First-principles data

GGA-PBE gives ordered Mg0.5Zn0.5GeO3 (R3) a volume of 10.2 Å³/atom.
LDA gives WVS4 (Amm2) (with -3% equibiaxial strain applied parallel to (10-10)) a density of states within about 0.4 eV of the Fermi level of 0.391 states/eV per atom and a largest spin moment on one atom of 0.000 μB.
GGA-PBEsol predicts that a Ge_{P} center in a sheet of P (elemental phosphorus) (1/32 substitution) has an electron affinity of 5.26 eV.
HSE gives the (111) surface of Cu2O (Pn-3m) (5.0 Å film) an electron affinity of 4.07 eV. Measurements on Cu2O (cuprite, Pn-3m) find an electron affinity of 3.1 eV (300 K, approximate).
GGA-PBEsol predicts that the LiRuIn2(110) surface (Fm-3m) (film 9.1 angstroms in thickness) has a surface energy of 1.07 J/m2.
r2SCAN+D3(BJ) gives ilmenite-type lithium metatantalate (R-3) an energy of formation of -2.91 eV/atom. In experiments on LiTaO3 (rhombohedral, R3c), the formation enthalpy is -1416 kJ/mol (powder, 298 K, oxide melt solution calorimetry with thermochemical cycle).
GGA-PBE predicts that the 9R-zinc monosulfide(11-20) surface (film 5.6 angstroms in thickness) has a calculated band gap of 2.91 eV. In experiments on bulk ZnS (sphalerite, F-43m), the band gap is 3.6 eV.
PBE+D3(BJ) predicts that body-centered tetragonal indium metal has a density of states within about 0.2 eV of the Fermi level of 0.452 states/eV per atom and a mean Fermi velocity of 15.25 10⁵ m/s.
rigid-ion Morse (force field) gives the hexagonal gadolinium sesquioxide(0001) surface (film 17.9 angstroms in thickness) a surface energy of 0.55 J/m2.
GGA-PBEsol gives the manganese aluminium boride MAB phase(100) surface (Cmmm) (film 8.6 angstroms in thickness) a net moment of 0.54 μB/atom.
PET-OMat-S (machine-learned potential) gives the TiVC2(10-10) surface (R-3m) (film 4.3 angstroms in thickness) a surface energy of 3.59 J/m2.
GGA-PBE gives ordered RbTa0.5Nb0.5O3 (I4mm) an energy of formation of -2.55 eV/atom.
LDA predicts that a S_{i}^0 center in 1T-hafnium(IV) sulfide (biaxially strained by -1% in the (0001) plane, cell of 27 atoms) has a calculated widest gap near the Fermi level of 0.739 eV and a calculated gap between filled and empty levels of 0.739 eV. Experiment gives undoped HfS2 (CdI2-type layered hexagonal, P-3m1) a band gap of 2.01 eV (single crystal, 300 K, optical absorption).
HSE06@PBE gives a neutral N interstitial in β-Ge3N4 (P63/m) (28-atom cell) (remark: doubtful) a calculated widest gap near the Fermi level of 2.112 eV.
GGA-PBE gives a neutral As interstitial in Ga2AsSb (P3m1) (36-atom cell) (remark: doubtful) a net spin moment of the cell of 0.000 μB and a largest spin moment on one atom of 0.000 μB.
r²SCAN predicts that a V_{Si}^0 center in elemental silicon-III (32 atoms/cell) has a mean outward shift of the defect site's first shell of neighbours of -0.376 Å and a largest shift of a host atom of 1.121 Å.
RPBE gives the (110) surface of AlSb (aluminium antimonide) (F-43m) (film 17.5 angstroms in thickness) an ionization energy of 4.88 eV. In experiments on it, the ionisation energy is 5.22 eV ((110) face).
r2SCAN+rVV10 gives a Ni_{Rh} center in Ru3RhAl4 (Im-3m) (1/4 substitution) a substitution energy of 0.75 eV.
GGA-PBE gives a C_{N} center in TaMoN (P4/nmm) (1/8 substitution) a substitution energy of 0.87 eV.
GGA-PBEsol predicts that CdSiN2 (R3m) has a volume of 12.1 Å³/atom.
PET-OMAD-S (machine-learned potential) predicts that the (010) surface of SrZrAl2Ge2 (Imm2) (4.2 Å film) has a surface energy of 0.86 J/m2.
GGA-PBEsol predicts that a (110) surface slab of BaS (barium monosulfide) (approx. thickness 11 Å, Pb instead of the outermost Ba) has a calculated smallest direct gap of 0.647 eV.
PBE+D3 predicts that the (0001) surface of GaP (R-3m) (12.9 Å film) has a surface energy of 1.60 J/m2. As measured, GaP (F-43m) has a surface energy of 0.94 J/m² ((110) face, fracture energy, fracture experiments).
LDA predicts that the (001) surface of V2Cl (C222) (5.7 Å film) has a density of states within about 0.2 eV of the Fermi level of 2.430 states/eV per atom.